Calculated properties

| Formula | Symmetry | Case | measured | Theory | Remark | Result |
|---|---|---|---|---|---|---|
| monoclinic AsSeCl | P21/m, no. 11 | - | - | DD-RSH-CAM | - | theoretical band gap 1.67 eV |
| tetragonal Cs2N3I | P4/mbm, no. 127 | - | - | GGA-PBEsol | - | mean electronic relative permittivity 3.092; long-wavelength refractive index (mean over directions) 1.758; birefringence (extraordinary less ordinary index) -0.121 |
| rhombohedral AgPt3Ca2 | R-3m, no. 166 | cell parameters taken from Ca2Pt3Cu | - | r²SCAN | - | mean distance to the nearest neighbour 2.758 Å; mean distance from the Ag site to its 6 nearest neighbours 2.614 Å |
| wurtzite BiIn | - | - | BiIn (P4/nmm): volume 29.88 Å³/atom (diffraction) | PBEsol+D3(BJ) | - | volume 36.3 Å³/atom |
| TaVAl | Imma | - | - | r²SCAN | - | density of states within about 0.2 eV of the Fermi level 0.724 states/eV per atom; Drude plasma energy (mean over directions) 3.811 eV; resistivity times mean free path, ρλ (mean over directions) 12.66 10⁻¹⁶ Ω m² |
| orthorhombic MgBa2Se3 | Immm, no. 71 | - | - | WC | - | onset of strong absorption (10 per μm) 2.577 eV; reflectance at 589 nm 25.97 %; refractive index at 589 nm 3.071; extinction coefficient at 589 nm 0.140; refractive index at 193 nm 1.851; extinction coefficient at 193 nm 2.006 |
| hexagonal Hf4C2AsSe | P-6m2, no. 187 | - | - | PET-MAD-S 1.6 (machine-learned potential) | - | formation energy -1.26 eV/atom |
| monoclinic ordered InAs0.75P0.25 | Cm, no. 8 | - | - | GGA-PBEsol | - | volume 27.5 Å³/atom |
| tetragonal GaCd2LiS4 | I-42m, no. 121 | - | - | HSE | doubtful: two programs disagree under PBEsol | shortest distance from S to its first shell of neighbours 2.291 Å |
| orthorhombic MgScTiCSn | Pmmm, no. 47 | +1.5% strain applied along the [010] axis | - | r²SCAN | - | theoretical band gap 0.00 eV |
| tetragonal Ga2Sc2La | I4/mmm, no. 139 | - | - | HSE | - | lowest optical phonon at the zone centre (negative if imaginary) 109.9 cm⁻¹ |
| tetragonal Al2GaAs3 | I-4m2, no. 119 | - | - | GGA-PBEsol | - | volume 22.9 Å³/atom |